With r2SCAN, we obtain for PdGeO4 (P21/c) a formation energy of -1.13 eV per atom.
Calculations on CaAgO2 (C2/m) (double counting: following, bands: r2scan, kelvin: 600) with r²SCAN+DMFT at 600 K, paramagnetic yield a maximum single-axis long-lived local moment of the paramagnetic phase from DMFT of 0.57 μB and a largest unscreened (instantaneous) local moment along one axis within DMFT of 0.78 μB.
Calculations on Ag2CrCO2F6 (P-1) (start: HSE06) with spin-polarised G₀W₀@HSE06 yield a HSE06+G0W0 offset of the lowest empty d level above the conduction band minimum of 0.00 eV.
With the RPA on formation and cohesion (on r²SCAN's orbitals), we obtain for MnP-type PdGe (Pnma) a formation energy E_f at the RPA level of -0.43 eV per atom and a cohesive energy E_coh from ACFDT-RPA of 4.15 eV per atom.
Calculations on ordered Mg0.5Cd0.5Se (Pna2_1) (light: 450, lifetime: 1, gap: HSE06, bands: semilocal) with HSE06, with r²SCAN's spin-orbit correction yield a computed bandgap of the PV cell absorber of 2.52 eV.
With r²SCAN+rVV10, we obtain for WMo2O7 (Cc) a computed VBM–CBM gap of 0.00 eV.
Calculations on Ta3Ni2Ga (C2/m) with r2SCAN (remark: the magnetic order is undecided) yield a highest magnetic moment on any atom of 0.14 μB, a magnetization of 0.01 T, an absolute value of the spin polarization at EF of 4 % and an energetic preference for ferromagnetism over the lowest-lying alternative ordering of 1 meV per magnetic atom.
With r2SCAN, we obtain for K2CrMnH7 (Pca2_1) a net spin moment of 0.00 μ_B/atom.
With r²SCAN+rVV10, we obtain for Zn3Sb2P4 (P21/c) a volume per atom of 22.8 Å³ per atom.
With r2SCAN, we obtain for Ba2GdRuO5N (I4mm) a formation energy of -2.27 eV per atom.
Calculations on Sr2Sb (I4/mmm) with r²SCAN+rVV10 yield a bulk modulus B of 31 GPa.
Calculations on MgFeCu2 (R3m) with r2SCAN yield a formation energy of 0.07 eV per atom.
Calculations on Zr5Al3C2 (Cmcm) (without spin polarization) with r2SCAN yield a formation energy of -0.71 eV per atom.
With HSE06, we obtain for Li6NI3 (Fm-3m) a computed direct band gap of 3.68 eV and a computed band gap with SOC of 3.52 eV.
With r2SCAN, we obtain for RuO3 (Pm-3m) a D_calc of 4.83 g/cc, an atomization energy per atom of 4.44 eV per atom and a N(EF) of 0.453 per eV per atom.
Calculations on Co5AlSi2 (Immm) with PBEsol yield a net spin moment of 0.44 μ_B/atom.
Calculations on Y4MnFe3O12 (P2_1/c) with r2SCAN yield a formation energy of -2.86 eV per atom.
Calculations on chalcopyrite BeSiN2 (I-42d) with derived from diffusion Monte Carlo on cohesion (with LDA's fixed nodes) and from the RPA on formation and cohesion (on r²SCAN's orbitals) yield a RPA underbinding in the cohesive energy of 0.17 eV per atom.
With PBEsol, we obtain for Ti4B2N (C2/m) a formation energy of -1.11 eV per atom.
Calculations on FeRu3 (P6_3/mmc) with r2SCAN yield a formation energy of 0.10 eV per atom.
Calculations on La2Mo2O9 (P1) with r2SCAN yield a bulk modulus B of 85 GPa.
With r2SCAN, we obtain for KSnSb (P6_3mc) a D_calc of 4.20 g/cc and an atomization energy per atom of 2.64 eV per atom.
With r2SCAN, we obtain for LaTa2NbN6 (C2/m) (no spin) a formation energy of -1.32 eV per atom.
With r2SCAN, we obtain for β-B2O3 an electronic contribution to the dielectric constant from r2SCAN of 2.89.
Calculations on Tl2Hg3Te4 (C2/c) with PBEsol yield a volume per atom of 31.2 Å³ per atom. When it is measured, the volume is 31.42 Å³/atom (293 K, diffraction).
With r2SCAN, we obtain for Ni4Pt3 (R3) a highest magnetic moment on any atom of 0.93 μB, a magnetization of 0.58 T, an absolute value of the spin polarization at EF of 74 % and an energetic preference for ferromagnetism over the lowest-lying alternative ordering of 68 meV per magnetic atom.
Calculations on Li2RuTaO6 (Pc) with HSE06 yield a computed VBM–CBM gap of 1.76 eV.
Calculations on Y2(CN2)3 (R-3c) with r²SCAN+rVV10 yield a volume per atom of 16.1 Å³ per atom.
With r²SCAN+rVV10, we obtain for Pt2SnVSe6 (P6_3/mcm) a net spin moment of 0.00 μ_B/atom.
Calculations on Zn2OS (I-42d) with r2SCAN yield a formation energy of -1.24 eV per atom.
With r²SCAN+rVV10, we obtain for the (10-10) surface of B6Sb (R-3m) a surface energy per unit area of 2.36 J m⁻².
With r2SCAN, we obtain for TiTa3C (Pm) a formation energy of -0.40 eV per atom.